First-principles data

With r2SCAN meta-GGA, we obtain for Ni2Cu3O5 [No. 1] a largest site-resolved magnetic moment of 1.54 μ_B, a μ_0M_s of 0.00 T and a min(E_non-FM) − EFM of -27.3 meV per magnetic atom. With DFT (PBE), we obtain for TaIr [Cmcm] a bulk modulus B of 261 GPa. As measured, ZrNCl (R-3m) has a band gap of 3.0 eV. With HSE06+D3, we obtain for alpha-ZrNCl [Pmmn] a calculated bandgap of 2.94 eV. Calculations on MnSbF8 [No. 15] with r2SCAN+U+rVV10 yield an E_f of -2.52 eV/atom. With r2SCAN+U+rVV10, we obtain for WVCl5 [No. 12] a crystallographic density Dx of 4.26 g/cc and a decomposition energy ΔEd (compound minus competing phases) of 21 meV atom⁻¹. With r2SCAN meta-GGA, we obtain for FeMn [No. 123] a magnetic moment of 1.25 μ_B/atom. With r2SCAN meta-GGA, we obtain for ordered Na0.5Li0.5CrS2 [No. 74] a magnetic moment of 0.75 μ_B/atom. Calculations on P2S2Br8 [No. 2] with r2SCAN+D4 yield a calculated Eg (direct) of 2.13 eV. Experiment gives HgTe (F-43m) a density of 8.17 g/cm³. Calculations on HgTe [P63/mmc] with r2SCAN+D4 yield a crystallographic density Dx of 9.64 g/cc, a decomposition energy ΔEd (compound minus competing phases) of 180 meV atom⁻¹ and a Fermi-level density of states of 0.43 per eV per atom. Calculations on EuIF [No. 129] with HSE06 hybrid DFT yield a bandgap calculated with the HSE06 hybrid functional of 3.36 eV. Calculations on Ag3CuSc4 [No. 229] with DFT (PBE) yield an E_f of -0.27 eV/atom. With DFT (PBE), we obtain for LaCsS2 [No. 166] a crystallographic density Dx of 4.21 g/cc, a decomposition energy ΔEd (compound minus competing phases) of -134 meV atom⁻¹ and an E_coh of 4.67 eV/atom. Calculations on Rh8Na3B8 [No. 21] (no spin) with r2SCAN meta-GGA yield an atomic volume of 14.6 Å^3/atom. Calculations on Be2CoBO3F3 [Cm] with r2SCAN+U+rVV10 yield a crystallographic density Dx of 3.69 g/cc and a decomposition energy ΔEd (compound minus competing phases) of 141 meV atom⁻¹. With HSE06 hybrid DFT, we obtain for Ba2MgTeO6 [Fm-3m] a calculated bandgap of 4.11 eV. Calculations on Ni8Co4Y [No. 139] with r2SCAN meta-GGA yield a magnetic moment of 0.91 μ_B/atom.